Calculated properties

LiI (Fm-3m)
functional: LAK
V/N: 28.5 A^3/atom
measured: volume 27.00 Å³/atom (diffraction)

scheelite-type WCaO4
functional: LAK
V/N: 13.2 A^3/atom
measured: volume 13.03 Å³/atom (diffraction)

Nb2CAs MAX phase (P63/mmc)
functional: revPBE+D3
V/N: 13.8 A^3/atom

palmierite-type Sr3P2O8
functional: PBE
V/N: 13.2 A^3/atom
measured: volume 12.76 Å³/atom (300 K, diffraction)

YbPO4 (I4_1/amd, #141)
functional: r²SCAN+rVV10
V/N: 11.5 A^3/atom
measured: volume 11.52 Å³/atom (diffraction)

Sn2P2Se6 (P2_1/c, #14)
functional: HSE06
V/N: 27.0 A^3/atom
measured: volume 25.23 Å³/atom (diffraction)

IrO2 (P4_2/mnm, #136)
functional: HSE06
V/N: 10.4 A^3/atom
measured: volume 10.68 Å³/atom (diffraction)

chalcopyrite InCuTe2
functional: r²SCAN
V/N: 30.3 A^3/atom
measured: volume 29.33 Å³/atom (diffraction)